r2SCAN+rVV10 run on monoclinic C8H7Cl4N2O2 (P2_1/m) finished: cell volume per atom = 11.5 Å³/atom; vs measured: volume 11.99 Å³/atom (100 K, diffraction)
GAM run on triclinic Ti2Nb4Ni9 (P-1) finished: electronic density of states near the Fermi level (within about 0.4 eV) = 1.031 states/eV per atom
r2SCAN+rVV10 run on trigonal SnW2O8 (P-3m1) finished: calculated direct band gap = 4.652 eV
r2SCAN run on monoclinic Ba2SiO4 (P2_1/m), (100) biaxial strain, ε = -3.6% finished: effective mass of electrons = 1.04 mₑ
r2SCAN run on hexagonal Zr3PtPdNiAl3 (P-62m) finished: unit cell dimension a = 7.076 Å, c-axis lattice parameter = 7.093 Å, density = 7.718 g cm⁻³, mean nearest-neighbor separation = 2.637 Å
PBEsol run on tetragonal Au2CuSbS4 (I-42m), fixed Ag2CuSbS4 cell finished: electronic density of states near the Fermi level (within about 0.2 eV) = 0.431 states/eV per atom
DD-r2SCANH run on trigonal BaBe2ZnB2O6F2 (P-3) finished: calculated bandgap energy = 9.09 eV
r2SCAN-L run on monoclinic Pt2MoS6 (C2/m) finished: calculated bandgap energy = 0.00 eV
r2SCAN+D3(BJ) run on trigonal AgGaSTe (P3m1) finished: density = 5.970 g cm⁻³, mean nearest-neighbor separation = 2.540 Å, unit cell dimension a = 3.616 Å, average distance from the Ag site to its 4 nearest neighbors = 2.669 Å
r2SCAN run on rhombohedral Ba3Sn2GeF18 (R32) finished: cell volume per atom = 17.3 Å³/atom
GAM run on orthorhombic AuBiOS (Cmme) finished: cell volume per atom = 19.9 Å³/atom
rVV10 run on monoclinic C4H4N8 (P2_1/c), at 2 GPa (remark: without LO-TO splitting) finished: highest phonon wavenumber at q = 0 (without LO–TO splitting) = 3230 cm⁻¹
PBEsol+DMFT run on monoclinic SrCaFeN2 (C2/m) finished: maximum long-time d-shell magnetic moment in the paramagnetic phase = 3.091 μB, largest instantaneous d-shell moment m_inst = 3.261 μB
r2SCAN run on orthorhombic Mn2Fe3Pt2Ni (Pmm2) (remark: not the ground state) finished: formation energy from the elements = -0.27 eV/atom
PBEsol run on AgCuFe2O4 (P-6m2) (remark: doubtful: it relaxed to a cell whose proportions differ from the given one's by over 8%) finished: formation energy from the elements = -0.96 eV/atom
HSE06 run on orthorhombic Cu2In4AsPSe4 (C222) (remark: doubtful: it includes the strain energy of another functional's geometry) finished: formation energy from the elements = -0.51 eV/atom
rev-vdW-DF2 run on V3TeSe (Cmcm) finished: cell volume per atom = 18.1 Å³/atom
HSE06 run on orthorhombic MgSn2ZnTe4 (Pmm2) finished: calculated direct band gap = 0.808 eV
TPSSh run on β-Li3PO4, uniaxially strained by -1% along [100] finished: calculated bandgap energy = 7.35 eV; vs measured: unstrained Li3PO4 (Pnma): optical gap 8.37 eV (single crystal, 78 K, optical absorption edge at K = 100 cm-1)
r2SCAN run on tetragonal LuNiP2 (P4/nmm) finished: cell volume per atom = 15.5 Å³/atom
HSE06 run on tetragonal Ru2CoAl4 (P4/mmm) finished: electronic density of states near the Fermi level (within about 0.2 eV) = 0.213 states/eV per atom, Hill shear modulus = 93.88 GPa, Young's modulus (Voigt–Reuss–Hill average) = 238.9 GPa, c11 = 317.0 GPa, c12 = 101.0 GPa, c13 = 105.8 GPa
HSE06+D3 run on monoclinic benzene (C6H6) (P21/c) finished: calculated bandgap energy = 5.39 eV
r2SCAN run on tetragonal Zr3Fe2Ni (I4/mmm) finished: total magnetic moment per atom = 0.28 μ_B/atom
r2SCAN run on orthorhombic Pd3Al (Cmmm) finished: cell volume per atom = 14.6 Å³/atom